ordered Hf₀.₅Zr₀.₅Cl₄ (space group P2); PBE0; calculated band gap: 5.66 eV
LiPd₂Sn (110) (space group Fm-3m), 9.0 Å slab; DFT-PBE; calculated band gap: 0.00 eV
Sb2Se3 (space group Pnma), sheet, 2 layers; r2SCAN+D3(BJ); calculated band gap: 0.97 eV [measured: bulk Sb2Se3 (Pnma): band gap 1.15 eV]
Zn₃Si₂GeS₉, two-dimensional (2D) nanosheet; rSCAN; calculated band gap: 0.00 eV
CaCdS2O8 (space group Amm2), (010) surface, 3.5 Å film; DFT-PBEsol; calculated band gap: 3.21 eV
ordered In₀.₅Sc₀.₂₅Al₀.₂₅N (space group P2/m); r2SCAN0; calculated band gap: 2.92 eV
Hf (space group Cmcm); PW91; calculated band gap: 0.00 eV [measured: Hf (hcp, P63/mmc): band gap 0 eV (a metal, no gap)]
LaSi2TaO8 (space group I-4m2); HSE06@PBE; calculated band gap: 4.96 eV
SrBi2O6 (space group P-31m), (11-20) surface, 5.6 Å film; DFT-r2SCAN; calculated band gap: 1.41 eV [measured: bulk SrBi2O6 (P-31m): optical gap 2.0 eV (diffuse reflectance)]
trigonal tellurium (space group P3₁21); HSE06@PBE; calculated band gap: 0.57 eV [measured: band gap 0.33 eV (hexagonal)]
PdPtTa₄S₄Se₈, two-dimensional (2D) nanosheet; DFT-HSE06 (remark: doubtful: the gap is so narrow that the bands may be crossed or inverted); calculated band gap: 0.03 eV
2H-tin disulfide; DFT (LDA); calculated band gap: 1.03 eV [measured: band gap 2.34 eV (indirect absorption edge at 5-300 K)]
cesium oxide (Cs₂O) (space group R-3m), (11-20) slab, 6.4 Å slab; HSE06@PBE; calculated band gap: 1.85 eV [measured: Cs2O (R-3m): band gap 2.0 eV (n-type)]
ordered Mo₀.₅W₀.₅B₄ (space group P-1); DFT-PBEsol; calculated band gap: 0.00 eV
Fe4Ni, (001) film, about 7 Å thick, with Ru for the outermost Fe; DFT-PBEsol; calculated band gap: 0.00 eV
Hf₂PbSi (100) (space group Pmn2₁), 4.0 Å slab; DFT-PBEsol; calculated band gap: 0.00 eV
PaS₂ (space group Fm-3m); DFT-PBEsol; calculated band gap: 0.00 eV
Tl2SnCl6 (space group Fm-3m), (111) surface, 17.8 Å film; HSE06@PBE; calculated band gap: 3.77 eV
Si₆Sn₅Ge (space group P31m); r2SCANh; calculated band gap: 0.86 eV
LiPd (space group P-6m2); DFT-PBEsol; calculated band gap: 0.00 eV
Pb₃C₂Ge (space group P3m1); DFT-PBE; calculated band gap: 0.00 eV
MoSSe (space group P-3m1), sheet, 4 layers; LDA (VWN); calculated band gap: 0.62 eV [measured: MoSSe (P3m1): optical gap 1.78 eV (film, 1 layer, 0 K, photoluminescence of the neutral exciton)]
ordered Sc₀.₆In₀.₄N (010) (space group Immm), 4.6 Å slab; DFT-PBE; calculated band gap: 1.40 eV
BaCd₂P₂ (11-20) (space group P-3m1), 4.5 Å slab; HSE06@PBE; calculated band gap: 1.66 eV [measured: bulk BaCd2P2 (P-3m1): band gap 1.51 eV (extrapolated with Varshni's formula, for 0 K, by photoluminescence)]